Calculated properties

Calculations on ZnCd3S4 (space group R-3m, No. 166) (pressurized to 12 GPa) with WC yield a volume per atom of 17 Å³/atom. With MACE-MPA-0 (machine-learned potential), we obtain for LaAsO3 (space group R3m, No. 160) a volume per atom of 21 Å³/atom. Calculations on C16H22O8 (space group P-1, No. 2) (pressurized to 3 GPa) with r²SCAN+D3(BJ) yield a volume per atom of 8 Å³/atom. Experimentally, C16H22O8 (P-1) at ambient pressure has a volume of 9.77 Å³/atom (293 K, diffraction). With rVV10, we obtain for Si6H14O5 (space group C2, No. 5) (pressurized to 3 GPa) a volume per atom of 10 Å³/atom.